Crystal, Symmetry, System, Theory, Remark, Result, measured
3C-SiC, F-43m, "P substituting for Si, 1 in 16", PBE+D2, doubtful, substitution energy 1.62 eV, -
monoclinic ordered Hf0.5Zr0.5S2, No. 12, "atomically thin sheet, 2 layers", PET-OMat-S+D3(BJ) (machine-learned potential), -, cleavage energy 0.43 J/m², -
monoclinic ordered Zr0.25Ti0.75Si, No. 6, -, GGA-PBE, -, density of states within about 0.4 eV of the Fermi level 0.411 states/eV per atom, -
trigonal Bi2Mg2Ca, No. 164, -, GGA-PBEsol, -, lattice constant a 4.735 Å; lattice constant c 7.592 Å; density 5.707 g/cm³; mean distance to the nearest neighbour 2.988 Å; shortest distance between two atoms 2.916 Å, "a = 4.724, c = 7.651 Å (173 K, diffraction), density = 5.8 g/cm³ (Al2CaSi2 type, direct density measurement)"
hexagonal NbMoTe4, No. 187, "Fe_Mo defect, 1 in 4", rVV10, -, density of states within about 0.4 eV of the Fermi level 0.614 states/eV per atom; spin polarisation near the Fermi level 10.28 %; net spin moment of the cell 1.415 μB; largest spin moment on one atom 1.791 μB, -
Se, P3121, "I substituting for Se, 1 in 27", GGA-PBEsol, -, theoretical gap between filled and empty levels 0.000 eV, -
cubic ordered Si0.5Sn0.5, No. 216, -, HSE06@PBE, -, theoretical band gap 1.01 eV, -
BPC2, -, "(110) film, about 11 Å thick ({112} on the underlying tetragonal axes)", HSE06@PBE, -, theoretical smallest direct gap 0.806 eV, -
monoclinic VTi5C6, No. 12, -, GGA-PBE, -, density of states within about 0.4 eV of the Fermi level 0.244 states/eV per atom, -
trigonal MoW2, No. 164, "(10-10) facet, 11.6 Å film", GGA-PBE, -, density of states within about 0.2 eV of the Fermi level 0.663 states/eV per atom, -
cubic ordered SrZr0.5Ti0.5O3, No. 225, -, PET-OMAD-S (machine-learned potential), doubtful: the cell and its end members may not have kept one structure, energy of mixing from SrTiO3 and SrZrO3 in the Pm-3m structure 0.912 meV/atom, -
bct Si, I4/mmm, -, r²SCAN, -, lattice constant a 6.654 Å; lattice constant c 3.845 Å; density 2.192 g/cm³; mean distance to the nearest neighbour 2.344 Å; mean distance from Si to its 4 nearest neighbours 2.361 Å, "Si (diamond type, Fd-3m): density = 2.33 g/cm³"
YSc2In2N5, C2/m, -, HSE, -, theoretical widest gap near the Fermi level 2.532 eV; theoretical gap between filled and empty levels 2.532 eV, -
tetragonal AlPtCo2, No. 139, "(100) facet, 9.1 Å film", GGA-PBEsol, -, magnetic moment 0.69 μB per atom, -
tetragonal VS2, No. 136, "(100) facet, 14.2 Å film", GGA-PBE, doubtful: it includes the strain energy of another functional's geometry, surface energy 0.25 J/m², -
monoclinic NiCoSi2, No. 4, "(001) facet, 13.3 Å film", AM05, -, theoretical band gap 0.00 eV, -
orthorhombic ordered Sn0.25Ge0.25Si0.5O2, No. 71, "V_O^0 defect (next to 2 Si), 36-atom cell, from the pure elements", r²SCAN, -, formation energy 4.27 eV, -
MgZnO2, C2/m, "(100) surface, 19.3 Å film", AM05, -, electron affinity 2.63 eV, -
monoclinic ordered W0.5Mo0.5O3, No. 7, "Nb_W defect, 1 in 4", GGA-PBEsol, "doubtful: the cells may differ in a second way, such as a distortion that only some of them made, so their differences needn't come from the stated change", lattice constant a 5.453 Å; lattice constant b 5.472 Å; lattice constant c 7.541 Å; mean distance from the doped site to its 6 nearest neighbours 1.988 Å; change in volume per atom 4.423 %, -
orthorhombic Al4Ba, No. 71, "Rb_Ba defect, under -3% of biaxial strain in the (100) plane, 11.1% Rb", GGA-PBE, -, lattice constant a 4.443 Å; lattice constant b 4.670 Å; lattice constant c 10.99 Å; mean distance from the doped site to its 16 nearest neighbours 3.524 Å; change in volume per atom -0.021 %, -
tetragonal PbCaBa2O, No. 123, -, GGA-PBEsol, -, formation energy -1.43 eV per atom, -
Ga2La, -, "slab model of the (10-11) surface, about 9 Å thick, with Li for the outermost Ga", GGA-PBE, -, density of states within about 0.2 eV of the Fermi level 1.020 states/eV per atom, -
KRbNO8Br, F222, -, GGA-PBE, -, volume 17.4 Å³ per atom, -
tetragonal ordered ZnS0.5Se0.5, No. 115, -, GGA-PBEsol, -, lattice constant a 3.891 Å; lattice constant c 10.98 Å, -
cubic Rh2Y, No. 227, "B_i^0 defect, 24-atom cell", r²SCAN, -, density of states within about 0.4 eV of the Fermi level 0.649 states/eV per atom, -
rhombohedral ordered LiTa0.5Nb0.5O3, No. 146, "V_Ta^0 defect, 40-atom cell", GGA-PBEsol, -, theoretical widest gap near the Fermi level 2.176 eV; theoretical gap between filled and empty levels 0.000 eV, -
monoclinic Ga5InP6, No. 8, -, HSE06@PBE, -, theoretical band gap 2.22 eV, -
hexagonal-diamond Ge, -, "(11-20) facet, 10.0 Å film, hydrogen-capped", HSE, -, theoretical smallest direct gap 1.942 eV, -
MoVS3Te, P3m1, "neutral Te-on-S antisite (site 3 of 3), 24-atom cell", GGA-PBE, -, density of states within about 0.4 eV of the Fermi level 0.358 states/eV per atom; spin polarisation near the Fermi level -24.91 %; net spin moment of the cell 2.68 μB; largest spin moment on one atom 0.810 μB, -
BiSb3Se4Te2, -, atomically thin sheet, PBE0@PBE, -, theoretical band gap 1.89 eV, -
monoclinic TaScO4, No. 4, -, GGA-PBEsol, -, volume 10.8 Å³ per atom, -
YSc2Al2N5, C2/m, "(100) surface, 9.2 Å film", GGA-PBE, -, mean distance to the nearest neighbour 1.996 Å; distance between the film's outermost nuclei 7.928 Å; shortest distance between two atoms 1.826 Å, -